Compound	Symmetry	System	experimental value	Method	Remark	Result
10H-SiC	No. 156	-1% uniaxial strain along [1-100]	unstrained SiC (P3m1): volume = 10.34 Å³/atom (diffraction)	DFT-PBE	-	average volume per atom 10 Å3/atom
HfSSe	-	atomically thin sheet	-	HSE06@PBE	-	ionisation energy 6.1 eV
Hg4CrGaO7	No. 194	-	-	DFT-r2SCAN	-	max. atomic spin moment m_s 3.050 μ_B
AsSI	No. 62	-	-	PET-OMat-S+D3(BJ) (machine-learned potential)	-	average volume per atom 27 Å3/atom
BaCa7Zn4S12	No. 6	-	-	PET-OMat-S (machine-learned potential)	-	bulk modulus B 49 GPa
Mo2CrN3	No. 148	-	-	DFT-PBE	-	net spin moment 0.2 μ_B/atom
Nb4P2O	No. 187	-	-	MACE-MPA-0 (machine-learned potential)	-	ΔH_f -0.8 eV per atom
wüstite (FeO)	-	+4.5% uniaxial strain along [111], other dimensions held	-	DFT (LDA)	-	net spin moment 2.0 μ_B/atom
SrAl2PbO6	No. 123	at 16 GPa	-	DFT-PBEsol	-	length of lattice vector a 3.680 angstrom; c 7.284 angstrom; density 7.487 g cm⁻³; mean distance to the closest neighbouring atom 1.978 angstrom; shortest Pb–neighbor distance in the first coordination shell 2.533 angstrom; largest Pb–ligand distance in the first coordination shell 2.602 angstrom
thortveitite-type In2Si2O7	-	+2% biaxial strain in the (001) plane, other dimensions held	-	DFT-PBE	-	ΔE vs. the undeformed cell 9.534 meV/atom; average of the two in-plane principal stresses (tension taken as positive) 5.824 GPa
InCuO	No. 67	at 15 GPa	-	revPBE	-	calculated bandgap 0.0 eV
Mo3Mn3C	Fd-3m	-	-	DFT-PBE	-	length of lattice vector a 11.10 angstrom
WPtS4	No. 10	on the lattice of WPtSe4	-	DFT-PBE	-	density of states within about 0.2 eV of the Fermi energy 0.466 states/eV per atom
Mn3Co2Ni7	No. 10	+1.6% biaxial strain in the (001) plane	-	AM05	-	net spin moment 1.2 μ_B/atom
SrAl2SnO6	No. 123	-	-	MACE-MPA-0 (machine-learned potential)	without LO-TO splitting	ω_max(Γ) 709 1/cm
FePt2Ni9	No. 65	+1.5% biaxial strain in the (001) plane	-	DFT-PBE	-	largest Fe–ligand distance in the first coordination shell 2.603 angstrom; out-of-plane strain ε_⊥ for the (001) orientation -1.888 %